{"compound": "ScAlSe3", "space_group": "P3m1, No. 156", "system": "point defect Cd_Al, 1 in 7", "method": "r2SCAN+D3(BJ)", "remark": "doubtful", "ΔE_sub [eV]": 1.1}
{"compound": "Ge3Si3P4As2", "space_group": "Cm, No. 8", "system": "sheet, 1 layer", "method": "LDA", "remark": "doubtful: it includes the strain energy of another functional's geometry", "enthalpy of formation [eV/atom]": 0.0}
{"compound": "rock-salt TaC", "system": "vanadium atom occupying a tantalum lattice site, 1 in 16", "method": "PBEsol", "a [Å]": 4.428, "average distance from the impurity site to the 6 nearest atoms [Å]": 2.183, "relative variation of the volume per atom [%]": -1.005}
{"compound": "tetragonal ZrO2", "system": "point defect Li_i (q = 0), 48-atom cell, Zr-rich", "method": "PBE", "remark": "doubtful: it includes the strain energy of another functional's geometry", "E_form [eV]": 1.8}
{"compound": "B2Nb2SO7", "space_group": "Cm", "method": "MACE-MPA-0 (machine-learned potential)", "volume per atom [Å^3/atom]": 11}
{"compound": "InGaSe2", "space_group": "R3m, No. 160", "method": "BLYP+D3(BJ)", "remark": "doubtful: the gap is so narrow that the bands may be crossed or inverted", "computed direct band gap [eV]": 0.084}
{"compound": "CdO", "space_group": "Imm2, No. 44", "system": "point defect V_Cd (q = 0), under -1% of biaxial strain in the (110) plane, 32-atom cell", "method": "PBE", "total spin magnetic moment of the cell [Bohr magnetons]": 1.951, "largest single-site spin moment (m_max) [Bohr magnetons]": 0.298}
{"compound": "fluorite-type PtGa2", "space_group": "Fm-3m, No. 225", "system": "point defect Pb_Pt, 1 in 8", "method": "LDA", "electronic density of states near the Fermi level (within about 0.4 eV) [states/eV per atom]": 0.372}
{"compound": "CoAl4", "space_group": "R-3m", "method": "MEAM (force field)", "lowest zone-centre optic mode frequency (negative when imaginary) [cm-1]": 104.0}
{"compound": "SnSi2GeO8", "space_group": "P-1, No. 2", "method": "mBJ", "reciprocal of the direction-averaged inverse hole effective mass [m_0]": 1.628}
{"compound": "α-quartz GeO2", "space_group": "P3221", "method": "PBE", "static ε_r": 6, "measured": "GeO2 (P42/mnm): static permittivity 14.5 (single crystal, in the basal plane, infrared reflectance)"}
{"compound": "KNa3Ga6", "space_group": "I4mm, No. 107", "method": "PET-MAD-S 1.6 (machine-learned potential)", "B_0 [GPa]": 31}